{"compound": "Cu2GaAlTe4", "space_group": "I-4, #82", "system": "(001)-plane biaxial strain: +1%", "method": "PET-OMat-S (machine-learned potential)", "V/N [Å³ per atom]": 28}
{"compound": "wurtzite SiC", "system": "(0001)-plane biaxial strain: -2%", "method": "PBEsol", "V/N [Å³ per atom]": 10, "lab value": "unstrained SiC (P63mc): volume = 10.34 Å³/atom (diffraction)"}
{"compound": "MoGeSi", "space_group": "Cmcm, #63", "system": "(010)-plane biaxial strain: -2%", "method": "PBE", "V/N [Å³ per atom]": 14}
{"compound": "GeZrO3", "space_group": "Amm2", "method": "PBEsol", "V/N [Å³ per atom]": 14}